First-principles data

When Pt₄SiGe₃ (Pm) is calculated with r²SCAN+SOC, the DOS within ~0.4 eV of EF is 0.255 states/eV per atom and the alloy formation enthalpy from the Pnma parent compounds PtSi and PtGe is 3.411 meV per atom.
We ran GGA-PBEsol on Ag₂RhIr₃Ca₄ (Cm) and found that its DOS within ~0.4 eV of EF is 0.617 states/eV per atom, its isotropic shear modulus μ (Hill approximation) is 36.06 GPa, its Hill Young's modulus EH is 96.04 GPa, its ω_max(Γ) of the simulation cell is 237.4 cm^-1, its alloy formation enthalpy from the Immm parent compounds Ca₂Rh₂Ag and Ca₂Ir₂Ag is 6.779 meV per atom and its Hill-averaged Poisson ratio is 0.332.
We ran r²SCAN on Au₃AgY₄Te₂ (Imm2) and found that its DOS within ~0.4 eV of EF is 0.738 states/eV per atom, its isotropic shear modulus μ (Hill approximation) is 15.13 GPa, its Hill Young's modulus EH is 42.28 GPa, its ω_max(Γ) of the simulation cell is 209.2 cm^-1, its alloy formation enthalpy from the P6̄m2 parent compounds Y₂Ag₂Te and Y₂Au₂Te is -8.079 meV per atom and its Hill-averaged Poisson ratio is 0.397.
We ran GGA-PBEsol on PdCr₄ (Fmmm) and found that its DOS within ~0.4 eV of EF is 1.022 states/eV per atom and its ω_max(Γ) of the simulation cell is 341.8 cm^-1.
When MgLaY (I4mm) is calculated with r²SCAN+SOC, the DOS within ~0.4 eV of EF is 1.149 states/eV per atom.
When Pb₃Ca (Pm3̄m) is calculated with HSE, the DOS within ~0.4 eV of EF is 0.299 states/eV per atom.
We ran GGA-PBEsol on NbCa₅O₆ (C2/m) (+2.4% uniaxial strain along [100]) and found that its DOS within ~0.4 eV of EF is 0.480 states/eV per atom, its strain energy per atom is 4.365 meV per atom and its uniaxial stress σ (positive in tension) is 4.584 GPa.
When pyrite-type platinum diantimonide is calculated with rev-vdW-DF2, the DOS within ~0.4 eV of EF is 0.206 states/eV per atom.
We ran HSE12+SOC on Al₂ZrSr₂BaO₉ (P3̄m1) (+1% biaxial strain in the (0001) plane) and found that its DOS within ~0.4 eV of EF is 0.350 states/eV per atom, its strain energy per atom is 2.345 meV per atom and its half-trace of the in-plane stress tensor (compression negative) is 3.097 GPa.
When Al₈PdTi₂ (P4/mmm) is calculated with WC, the DOS within ~0.4 eV of EF is 0.499 states/eV per atom.
When Ge3As4 (I-43d) (on the lattice of Zr3As4) is calculated with GGA-PBEsol, the DOS within ~0.4 eV of EF is 0.456 states/eV per atom.
When TaZrSi (I4/mmm) is calculated with GAM, the DOS within ~0.4 eV of EF is 0.472 states/eV per atom.
When CrCo₂S₄ (P4̄2m) is calculated with PBEsol+SOC, the DOS within ~0.4 eV of EF is 0.758 states/eV per atom, the largest atomic spin magnetic moment is 0.808 μB and the largest magnitude of the atomic orbital moment μL is 0.027 μB.
When Zn₅Sr (P6/mmm) is calculated with r²SCAN, the DOS within ~0.4 eV of EF is 0.357 states/eV per atom.
We ran r²SCAN on PbSnCu₄Te₆ (Cm) and found that its DOS within ~0.4 eV of EF is 0.351 states/eV per atom, its ω_max(Γ) of the simulation cell is 177.6 cm^-1 and its alloy formation enthalpy from the Imm2 parent compounds Cu₂SnTe₃ and Cu₂PbTe₃ is -1.321 meV per atom.
We ran vdW-DF3-opt1 on Ga₂Ca₅BaO₂ (I4/mmm) and found that its DOS within ~0.4 eV of EF is 0.471 states/eV per atom.
We ran BEEF-vdW on iron monostannide (Cmmm) and found that its DOS within ~0.4 eV of EF is 0.796 states/eV per atom, its spin polarization near the Fermi level is -27.30 % and its largest atomic spin magnetic moment is 2.138 μB. Experiment gives FeSn (P6/mmm) an ordered moment of 1.55 μB (for Fe, 4.2 K).
When Ru₂Ni₂Sr₂SiGe₃ (C2) is calculated with GGA-PBEsol, the DOS within ~0.4 eV of EF is 0.447 states/eV per atom, the isotropic shear modulus μ (Hill approximation) is 59.78 GPa, the Hill Young's modulus EH is 147.0 GPa, the ω_max(Γ) of the simulation cell is 405.9 cm^-1, the alloy formation enthalpy from the I4̄m2 parent compounds SrNiRuGe₂ and SrNiRuSi₂ is -1.939 meV per atom and the Hill-averaged Poisson ratio is 0.230.
When Ag₃Cu₃Pt₂ (Fmmm) is calculated with BLYP, the DOS within ~0.4 eV of EF is 0.339 states/eV per atom.
When Ga₅AlNi₂Ru₄ (I4mm) is calculated with r²SCAN, the DOS within ~0.4 eV of EF is 0.544 states/eV per atom, the isotropic shear modulus μ (Hill approximation) is 97.84 GPa, the Hill Young's modulus EH is 253.1 GPa, the ω_max(Γ) of the simulation cell is 324.9 cm^-1, the alloy formation enthalpy from the P4/mmm parent compounds Ru₂NiAl₃ and Ru₂NiGa₃ is 0.283 meV per atom and the Hill-averaged Poisson ratio is 0.293.
We ran vdW-DF on PdTiSi (P6̄m2) and found that its DOS within ~0.4 eV of EF is 0.668 states/eV per atom.
When InPtNb₃Hf (P1) is calculated with BLYP, the DOS within ~0.4 eV of EF is 0.815 states/eV per atom.
When Al₃CuCe (Fmm2) is calculated with r²SCAN, the DOS within ~0.4 eV of EF is 0.516 states/eV per atom, the spin polarization near the Fermi level is 46.18 % and the largest atomic spin magnetic moment is 0.899 μB. Experiment gives Al3CuCe (I4mm) an ordered moment of 0.28 μB (for Ce, the largest in an amplitude-modulated structure, below 2.7 K, by neutron diffraction, on a single crystal).
We ran optB86b-vdW+SOC on paramontroseite vanadium(IV) oxide (+2.4% biaxial strain in the (010) plane) and found that its DOS within ~0.4 eV of EF is 0.529 states/eV per atom, its largest atomic spin magnetic moment is 1.031 μB and its largest magnitude of the atomic orbital moment μL is 0.026 μB.